Computed values

When the (0001) facet of Ni<sub>2</sub>In<sub>3</sub> in P-3m1 (thickness t = 5.3 Å) is calculated with MACE-MPA-0 (machine-learned potential), the E<sub>surf</sub> is 0.92 J/m².

Measurements on Cu3Sn (Pmmn) find a volume of 14.05 Å³/atom (diffraction). We ran PBE on Cu<sub>3</sub>Sn in Pmmn and found that its atomic volume is 14.6 Å³ per atom.

We ran PBEsol on a neutral Ga monovacancy (next to 4 P) in Ga<sub>3</sub>P<sub>2</sub>As in I-4m2 (cell size N<sub>atoms</sub> = 30) and found that its mean radial shift ⟨Δr⟩ of the defect's first neighbours (negative if inward) is -0.187 Å and its largest displacement magnitude among host-lattice atoms is 0.188 Å.

We ran HSE06@PBE on the (11-20) surface of CuPt-ordered Ga2PAs in R3m (4.0 Å film) and found that its ionization potential (IP) is 5.83 eV.